Calculated properties

RhC2O5 (space group P21/c) by r2SCAN+rVV10 -> computed direct band gap 0.68 eV
V2Fe4BeSi (space group R-3m), (01-18) facet, non-spin-polarized by r²SCAN -> vacuum work function 4.79 eV
boron oxide (B2O3) (space group P63) by HSE -> computed band-gap energy 7.62 eV [experimental value: B2O3 (amorphous): optical gap 7.2 eV (UV absorption edge)]
Co3Si (space group I4/mcm) by r²SCAN -> calculated density 8.03 g/cc, energy relative to competing phases 107 meV/atom, E_coh 4.85 eV/atom, electronic density of states at the Fermi level N(E_F) 0.75 per eV per atom
LiCaFeN2 (space group P3m1), (11-20) facet by r²SCAN -> ionization potential 2.89 eV
Zn3Mo2N4 (space group P3m1) by r²SCAN -> volume 11.4 Å³/atom
Bi8Ni12O37 (space group P23) by r²SCAN -> E_form -1.01 eV/atom
InTe2 (space group Pmma) by r2SCAN+rVV10 -> calculated density 5.77 g/cc, energy relative to competing phases 21 meV/atom, E_coh 2.89 eV/atom
Cr5Te8 (space group P-3m1) by r²SCAN -> volume 26.0 Å³/atom
In3As4F9 (space group R-3m) by r2SCAN+rVV10 -> net spin moment 0.00 Bohr magnetons per atom
SrCuGaN2 (space group P3m1) by HSE -> computed band-gap energy 0.00 eV
Hf2Nb2Mn6GaAl (space group P3m1), (01-13) surface by r²SCAN -> surface energy per unit area 2.22 J m⁻²
Co9Ge4B2 (space group I-42m) by r²SCAN -> net spin moment 0.46 Bohr magnetons per atom
Fe9Al13Ge2 (space group P2/m) by r²SCAN -> net spin moment 0.00 Bohr magnetons per atom
CsSrSi2NH6F22 (space group P1) by HSE -> computed direct band gap 6.95 eV
Cs4SnTe4 (space group I-42m), (210) facet by r2SCAN+rVV10 -> surface energy per unit area 0.09 J m⁻²
γ-magnesium silver antimonide by r2SCAN+rVV10 -> G 22 GPa, modulus of elasticity 59 GPa [experimental value: MgAgSb (I-4c2): Young's modulus 55 GPa (polycrystal, nanostructure, indentation)]
CuGaMoO5 (space group Pca21) by r²SCAN -> E_form -1.76 eV/atom
CaZn2O3 (space group Cc) by r²SCAN -> calculated density 4.61 g/cc, energy relative to competing phases 57 meV/atom, E_coh 4.37 eV/atom
Sr2GeO3 (space group Pbca) by r²SCAN -> computed direct band gap 3.12 eV
Ti2MnNiGe2 (space group Pmn21) by r2SCAN+rVV10 -> net spin moment 0.00 Bohr magnetons per atom
W2Al4Si (space group P2/m), (11-1) facet by r²SCAN -> surface energy per unit area 2.11 J m⁻²
Ba3Sc2P4 (space group C2/c) by r²SCAN -> E_form -1.41 eV/atom
Ca3Co2O5 (space group P-3m1) by r2SCAN+U -> computed direct band gap 3.24 eV
Ni2TeS2 (space group P3) by r2SCAN+rVV10 -> maximum local magnetic moment 0.65 Bohr magnetons, volume magnetization μ_0M 0.04 T, abs((N_↑ − N_↓)/(N_↑ + N_↓)) at E_F 38 %
CdGaBiSe (space group R3m), start: HSE06 by G0W0 from HSE06 with spin-orbit coupling -> classification margin from one-shot GW 0.52 eV
ordered BeTe0.5Se0.5 (space group I-42d) by diffusion Monte Carlo on cohesion (with LDA's fixed nodes) -> DMC atomization energy per atom 3.67 eV/atom
Ca4AuSb3 (space group P21/m) by r²SCAN -> volume 31.4 Å³/atom
NiFe3O6 (space group P21) by r2SCAN+U -> calculated density 5.37 g/cc, energy relative to competing phases 64 meV/atom
BaMgMoO5 (space group P-1) by r²SCAN -> volume 15.5 Å³/atom
Cd3Pt(OH)6F2 (space group C2/m) by DD-RSH-CAM with spin-orbit coupling -> computed difference between the lowest direct and fundamental band gaps (E_dir − E_g) in DD-RSH-CAM 0.00 eV
Mn3RuGaSb5 (space group P3m1) by r2SCAN+rVV10 -> maximum local magnetic moment 3.96 Bohr magnetons, volume magnetization μ_0M 0.00 T, abs((N_↑ − N_↓)/(N_↑ + N_↓)) at E_F 0.00 %, ferromagnetic stabilization energy relative to the lowest competing magnetic order -50 meV per magnetic atom